Compound; Space group; Case; measured; Theory; Theoretical smallest direct gap [eV]
MgO3Zn2; I4/mmm, tetragonal; -1.5% axial strain in the [001] direction; MgO3Zn2 (alloy, P63mc): band gap 3.99 eV (film, optical transmission); HSE06; 4.494
ordered Sc0.5In0.5N; R-3m, rhombohedral; -; -; TPSS; 2.364
wurtzite AlN; P63mc; -1.2% biaxial strain in the (0001) plane; unstrained AlN (hexagonal, P63mc): band gap 6.0 eV; PBEsol; 4.309
CdZn2SSe2; I-4m2; -; -; HSE06@PBE; 2.103
AsK3; P63/mmc, hexagonal; -; -; HSE06@PBE; 0.806
KSbSn; P63mc, hexagonal; cell parameters taken from KSnAs; -; LDA; 1.284
cubic Rb2S; -; under 6 GPa pressure; -; r2SCAN+rVV10; 3.209
BeS2Zn; P3m1, trigonal; -; -; GW (G0W0 from PBE); 4.616
InNaSe2; R-3m, rhombohedral; -; -; HSE06@PBE; 2.075
ZB InP; -; -; band gap 1.3 eV (300 K); GW (G0W0 from PBE); 1.194
BN; F-43m, cubic; +1% isotropic strain within the (001) plane; BN (hexagonal (h-BN), P63/mmc): smallest direct gap 6.45 eV (film, doped, 300 K, photocurrent excitation spectroscopy); HSE06@PBE; 10.38
cubic AsB; -; under 8 GPa pressure; AsB (zinc blende, F-43m) at ambient pressure: smallest direct gap 4.12 eV (300 K, spectroscopic ellipsometry); PBE0; 4.942
As2CaZn2; P-3m1, trigonal; -; -; GW (G0W0 from PBE); 1.083
B3 BeS; -; -3% axial strain in the [111] direction; -; GW (G0W0 from PBE); 6.963
zinc-blende AlAs; F-43m, cubic; +2% isotropic strain within the (111) plane; unstrained AlAs (zincblende, F-43m): smallest direct gap 3.02 eV (300 K, earlier measurement quoted from literature); B3LYP; 2.969
stishovite (SiO2); P42/mnm; -1% uniaxial strain along [110]; unstrained SiO2 (P42/mnm): optical gap 8.75 eV (single crystal, 290 K, optical absorption threshold); GW (G0W0 from PBE); 8.335